Simulation summary

| Crystal | Space group | System | Theory | Remark | Result | measured |
|---|---|---|---|---|---|---|
| SnTi2S6 | P-31m | - | r²SCAN+D3(BJ) | - | calculated density 3.653 g/cm3; ⟨dNN⟩ 2.452 Å; cell parameter a 6.077 Å; cell length c 5.782 Å; average distance between Sn and its 6 nearest neighbours 2.544 Å; average distance between Ti and its 6 nearest neighbours 2.441 Å | - |
| Al5TaTi4 | P2/m | - | GGA-PBEsol | without LO-TO splitting | top zone-centre optical mode 332 cm-1 | - |
| Sn5Ge2Si3 | Imm2 | neutral Ge vacancy (site 1 of 2), 30-atom cell, from the pure elements | PET-OMat-S (machine-learned potential) | - | defect formation energy 0.3 eV | - |
| fcc Co | - | - | PET-OMat-S (machine-learned potential) | - | atomic volume 11 Å^3/atom | volume = 11.13 Å³/atom (diffraction) |
| MgSc4C2S | P-6m2 | - | PET-OMat-S (machine-learned potential) | - | minimum optical phonon frequency ω_min at the Γ point (imaginary modes negative) 77.04 cm-1 | - |
| La2Fe2P2N | C2/m | - | GGA-PBEsol | - | density of electronic states g(E) within roughly 0.2 eV on either side of the Fermi level 0.712 states/eV per atom; Hill-averaged shear modulus GH 73.41 GPa; VRH Young's modulus 185.8 GPa; Poisson's ratio νH in the Hill approximation 0.266; longitudinal wave speed cL in a polycrystal 5.782 km s⁻¹; S-wave velocity of the polycrystalline material 3.267 km s⁻¹ | - |
| TiHf8 | P6/mmm | - | OFR2 | - | atomic volume 21 Å^3/atom | - |
| SnCdPSb | P1 | Bi_Sn center, 1 in every 10 substituted | TM | doubtful: it includes the strain energy of another functional's geometry | ΔE_sub 1.1 eV | - |
| BiSnSc4N2 | P-6m2 | (11-20) facet, 5.0 Å thick film | GGA-PBEsol | - | density of electronic states g(E) within roughly 0.2 eV on either side of the Fermi level 0.943 states/eV per atom | - |
| Zr2Pt2Ga | C2/c | (100) surface, 4.4 Å film | r²SCAN | - | E_surf 1.8 J m-2 | - |
| Bi5Ba | Immm | (100) facet, 10.1 Å thick film | GGA-PBEsol | - | E_surf 0.4 J m-2 | - |
| RhNbTaTi | F-43m | - | MACE-MPA-0 (machine-learned potential) | - | atomic volume 16 Å^3/atom | - |
| CoIrTa4 | P4/mcc | (101) facet, 9.8 Å thick film | optB86b-vdW | doubtful: it includes the strain energy of another functional's geometry | E_surf 2.9 J m-2 | - |
| SnZn3Se4 | I-42m | - | DSH | - | calculated band gap Eg 1.4 eV | - |
| InNbTi2 | Fm-3m | (110) facet, 4.6 Å thick film | MS-PBEl | - | calculated band gap Eg 0.0 eV | - |
| Hf3VTe8 | R-3m | sheet, 1 layer | r²SCAN+D3(BJ) | doubtful | magnetic moment per atom 0.1 μB/atom | - |